Lattice constant c, by material and method

### CeFeGe3 (I4mm)
| source | value | notes |
|---|---|---|
| r²SCAN | 9.888 Å | calculated |
| measured | 9.955 Å | BaNiSn3 type |

### Ca2H3Br (P-3m1)
| source | value | notes |
|---|---|---|
| r²SCAN | 6.855 Å | calculated |
| HSE | 6.877 Å | calculated |
| measured | 6.97 Å | cell quoted from ICSD entry 420928 |

### tetragonal SrCuO2
| source | value | notes |
|---|---|---|
| GGA-PBEsol | 3.423 Å | calculated |
| DFT-LDA | 3.381 Å | calculated |
| r²SCAN | 3.449 Å | calculated |
| GGA-PBE | 3.478 Å | calculated |
| measured | 3.432 Å | powder |
| measured | 3.433 Å | - |
| measured | 3.43 Å | tetragonal |

### Be12Fe (I4/mmm)
| source | value | notes |
|---|---|---|
| r²SCAN | 4.069 Å | calculated |
| GGA-PBE | 4.101 Å | calculated |
| GGA-PBEsol | 4.061 Å | calculated |
| measured | 4.232 Å | ThMn12 type |